{"formula": "alpha-MgCl2", "sg": "R-3m, #166", "xc": "PBE+D3(BJ)", "elastic stiffness constant C33 [GPa]": 23.19, "elastic stiffness constant C44 [GPa]": 4.93, "Poisson's ratio (Hill)": 0.262}
{"formula": "tetragonal WTaGeSi3", "sg": "P4mm, #99", "case": "+6.75% [100]/[001] shear strain", "xc": "GGA-PBEsol", "N(E_F) [states/eV per atom]": 0.227, "elastic strain energy [meV atom⁻¹]": 40.20, "shear stress [GPa]": 13.31}
{"formula": "ScSnInC2", "sg": "P-4m2", "xc": "optB88-vdW", "cell volume per atom [A^3/atom]": 21.0}
{"formula": "rhombohedral AgTaO3", "sg": "R-3c, #167", "case": "+1.5% [0001] uniaxial strain", "xc": "GGA-PBEsol", "average strain perpendicular to the loading direction [%]": -0.534}
{"formula": "Ba2TiSnO6", "sg": "P4/mmm", "xc": "DFT-LDA", "computed band gap E_g [eV]": 2.44}
{"formula": "Ca2RuO4", "sg": "Cmce", "case": "-1% biaxial strain in the (001) plane", "xc": "GGA-PBEsol", "remark": "doubtful", "cell volume per atom [A^3/atom]": 12.1, "observed": "unstrained Ca2RuO4 (Pbca): volume 12.69 Å³/atom (diffraction)"}
{"formula": "TiCo2Ta", "sg": "P4/mmm", "xc": "GGA-PBEsol", "remark": "not the ground state", "ΔH_f [eV per atom]": -0.25}
{"formula": "trigonal CrMnPSb", "sg": "P3m1, #156", "xc": "GGA-PBEsol", "cell volume per atom [A^3/atom]": 15.6}
{"formula": "BaSrRu2O6", "sg": "Imm2", "case": "at 10 GPa", "xc": "MACE-MPA-0 (machine-learned potential)", "cell volume per atom [A^3/atom]": 12.3}
{"formula": "orthorhombic PdSe2", "sg": "Pbca, #61", "xc": "TPSS", "near-Fermi-level density of states (DOS, window half-width ≈ 0.4 eV) [states/eV per atom]": 0.575}
{"formula": "MoReS2Te2", "case": "two-dimensional (2D) nanosheet", "xc": "GGA-PBEsol", "near-Fermi-level density of states (DOS, window half-width ≈ 0.2 eV) [states/eV per atom]": 0.489}
{"formula": "monoclinic TiRuO4", "sg": "P2_1/c, #14", "case": "+3% isotropic strain within the (010) plane", "xc": "GGA-PBE", "magnetic moment [μB per atom]": 0.08}
{"formula": "monoclinic In5AlSbPAs4", "sg": "Pm, #6", "xc": "PET-OMat-S (machine-learned potential)", "lowest Γ-point phonon frequency excluding acoustic modes (imaginary reported as negative) [cm^-1]": 33.00}
{"formula": "hexagonal SiC", "sg": "P6_3mc, #186", "case": "initial structure: P63mc, variant 1", "xc": "PET-MAD-S 1.6 (machine-learned potential)", "ΔH_f [eV per atom]": -0.34, "observed": "SiC (phase not stated): formation enthalpy -65.3 kJ/mol (298 K, marked uncertain)"}
{"formula": "C15 ZrZn2", "sg": "Fd-3m", "xc": "GGA-PBEsol", "bulk modulus B [GPa]": 117}
{"formula": "cubic SiSn", "sg": "F-43m, #216", "xc": "GGA-PBEsol", "computed lowest direct band-gap energy E_dir [eV]": 0.618}